Calculated properties

Within HSE06 hybrid DFT, C3GePb8 in P3m1 (+0.5% biaxial strain in the (0001) plane) is found to have a density of states N(E) averaged over approximately E_F ± 0.4 eV of 0.332 states/eV per atom.
TaO2 (tantalum(IV) oxide) in P21/c was studied in SevenNet-l3i5 (machine-learned potential), where its volume equals 11.9 Å3/atom. Measurements on TaO2 (I41/a) find a volume of 11.31 Å³/atom (diffraction).
Pb2SeTe2Zn in I4/mmm was studied in PET-OMat-S (machine-learned potential) (remark: without LO-TO splitting), where its top zone-centre optical mode equals 210 cm^-1.
Within DFT (PBEsol), Au2In5 in C2/m is found to have a volume of 23.3 Å3/atom.